Relaxed structures from a DFT study of interstitial Ru in La2O3 (P-3m1)

They can include metastable forms and reference structures, such as a clean host or a free molecule. Learned potentials proposed many of the starting structures, and made any amorphous part.

A periodic cell (La24O36Ru), relaxed in r2SCAN with forces of up to 0.16 eV/Å left:
61
Lattice="7.8705 0 -6.1266 -3.9353 6.8161 -6.1266 3.9353 6.8161 6.1266" pbc="T T T"
O 3.931 6.863 -12.182
O 1.937 5.721 -8.349
O 3.97 9.061 -8.325
O 5.67 5.495 -8.162
La 1.941 7.994 -7.681
La 3.794 4.477 -7.642
La 5.834 7.834 -7.545
O 0.024 6.903 -6.407
O 5.939 10.179 -6.227
O 1.924 3.468 -6.063
O 3.936 6.823 -6.148
O 5.964 3.3 -6.048
O 7.843 6.741 -5.886
La 2.038 5.81 -4.751
La 0.094 9.094 -4.77
La -2.142 5.602 -4.661
La 5.871 12.55 -4.66
La 7.928 2.228 -4.607
La 3.946 2.306 -4.649
La 5.926 5.653 -4.609
La 7.9 9.001 -4.627
La 4.069 9.166 -4.645
O 2.198 8.148 -4.13
O 5.906 1.159 -3.958
O 3.902 4.584 -3.969
O 7.749 11.283 -3.994
O 3.903 11.44 -3.992
O 7.896 4.494 -3.93
O -0.059 4.78 -3.91
O -1.803 7.791 -3.894
O 5.931 7.927 -3.942
Ru -0.001 6.822 -3.082
O 1.803 5.854 -2.273
O 0.056 8.864 -2.258
O 0.014 2.337 -2.212
O 3.908 2.334 -2.24
O 5.898 5.675 -2.208
O 9.862 5.675 -2.161
O 7.901 9.02 -2.175
O 4.053 9.177 -2.17
O 1.878 12.49 -2.187
La 1.982 1.145 -1.556
La 3.884 4.598 -1.561
La -0.045 11.227 -1.573
La 7.855 4.527 -1.524
La 5.932 7.914 -1.5
La 2.136 8.045 -1.505
La 9.883 7.957 -1.513
La 3.907 11.461 -1.544
La -0.093 4.551 -1.399
O 5.844 3.533 -0.119
O 3.937 6.779 -0.111
O 1.968 3.412 -0.021
O 7.869 6.82 -0.021
O 1.968 10.232 -0.021
La 1.949 5.684 1.516
La 5.857 5.689 1.473
La 3.978 9.232 1.533
O 2.055 7.97 2.147
O 5.878 7.971 2.119
O 3.918 4.493 2.17
